Q: What does EAM (force field) give for MoAg (space group P-6m2, #187)?
A: The shear modulus (VRH average) is 40.13 GPa, the Hill Young's modulus E_H is 109.4 GPa, the elastic stiffness coefficient c11 is 195.8 GPa, the elastic stiffness coefficient c12 is 122.4 GPa, the elastic stiffness coefficient c13 is 82.31 GPa and the elastic stiffness coefficient c33 is 228.2 GPa.

Q: What does EAM (force field) give for Fe4CoPtNi2 (space group P4/mmm) (remark: doubtful: it relaxed to a cell whose proportions differ from the given one's by over 8%)?
A: The shear modulus (VRH average) is 64.58 GPa, the Hill Young's modulus E_H is 173.7 GPa, the elastic stiffness coefficient c11 is 317.0 GPa, the elastic stiffness coefficient c12 is 71.64 GPa, the elastic stiffness coefficient c13 is 171.4 GPa and the elastic stiffness coefficient c33 is 218.8 GPa.

Task: estimate the SevenNet-l3i5 (machine-learned potential) result for Hf2Zr2CN2 (space group R3m, #160).
Answer: shear modulus (VRH average) 87.55 GPa, Hill Young's modulus E_H 229.9 GPa, elastic stiffness coefficient c11 349.8 GPa, elastic stiffness coefficient c12 147.4 GPa, elastic stiffness coefficient c13 131.3 GPa and elastic stiffness coefficient c33 328.9 GPa

Task: estimate the SevenNet-l3i5 (machine-learned potential) result for HfZr (space group R-3m, #166).
Answer: shear modulus (VRH average) 23.29 GPa, Hill Young's modulus E_H 64.92 GPa, elastic stiffness coefficient c11 133.7 GPa, elastic stiffness coefficient c12 86.86 GPa, elastic stiffness coefficient c13 85.89 GPa and elastic stiffness coefficient c33 131.8 GPa

Task: estimate the PET-OMAD-S (machine-learned potential) result for Ta2NbW2C5 (space group C2/m, #12).
Answer: shear modulus (VRH average) 132.5 GPa, Hill Young's modulus E_H 348.6 GPa, Hill-averaged Poisson ratio 0.315, polycrystalline longitudinal sound velocity 5.987 km/s, transverse elastic wave velocity in the polycrystal 3.110 km/s and elastic Debye temperature θ_D 470.3 K

Q: What does PET-OMat-S (machine-learned potential) give for cubic perovskite KZnF3?
A: The shear modulus (VRH average) is 32.42 GPa, the Hill Young's modulus E_H is 84.35 GPa, the elastic stiffness coefficient c11 is 118.0 GPa, the elastic stiffness coefficient c12 is 46.91 GPa, the elastic stiffness coefficient c44 is 30.48 GPa and the Hill-averaged Poisson ratio is 0.301.
Experimentally, it has a shear modulus of 39.2 GPa (cubic perovskite, 295 K, Hill average of measured single-crystal elastic constants, ultrasonic pulse), a C11 of 134.5 GPa, a C12 of 52.7 GPa, a C44 of 38.1 GPa and a Poisson's ratio of 0.289 (perovskite, 295 K, Hill average of measured single-crystal constants, ultrasonic pulse).

Task: estimate the PBEsol result for Sc3BiO6 (space group R3, #146).
Answer: shear modulus (VRH average) 68.16 GPa, Hill Young's modulus E_H 178.6 GPa, elastic stiffness coefficient c11 278.6 GPa, elastic stiffness coefficient c12 142.8 GPa and elastic stiffness coefficient c13 102.1 GPa

Q: What does SevenNet-l3i5 (machine-learned potential) give for SiGe (space group Cm)?
A: The shear modulus (VRH average) is 39.36 GPa and the Hill Young's modulus E_H is 101.2 GPa.

Q: What does PET-OMat-S (machine-learned potential) give for VSi4C5 (space group R3m, #160)?
A: The shear modulus (VRH average) is 127.0 GPa, the Hill Young's modulus E_H is 315.1 GPa, the elastic stiffness coefficient c11 is 419.4 GPa, the elastic stiffness coefficient c12 is 107.6 GPa, the elastic stiffness coefficient c13 is 80.16 GPa and the elastic stiffness coefficient c33 is 450.4 GPa.

Task: estimate the rev-vdW-DF2 result for H2NiO2 (space group P-3m1, #164) (starting from the P-3m1 structure).
Answer: shear modulus (VRH average) 41.29 GPa, Hill Young's modulus E_H 102.3 GPa, elastic stiffness coefficient c11 172.6 GPa, elastic stiffness coefficient c12 70.66 GPa, elastic stiffness coefficient c13 28.79 GPa and elastic stiffness coefficient c33 67.83 GPa

Task: estimate the PBEsol result for Al2NP (space group R3m, #160).
Answer: shear modulus (VRH average) 53.86 GPa, Hill Young's modulus E_H 139.4 GPa, elastic stiffness coefficient c11 180.3 GPa, elastic stiffness coefficient c12 63.30 GPa, elastic stiffness coefficient c13 68.58 GPa and elastic stiffness coefficient c33 272.0 GPa

Task: estimate the optB88-vdW result for Cd2AsBr (space group R3m, #160) (remark: doubtful: the cell is unstable against strain in DFT).
Answer: shear modulus (VRH average) 3.72 GPa, Hill Young's modulus E_H 10.77 GPa, elastic stiffness coefficient c11 56.36 GPa, elastic stiffness coefficient c12 52.53 GPa, elastic stiffness coefficient c13 17.31 GPa and elastic stiffness coefficient c33 36.00 GPa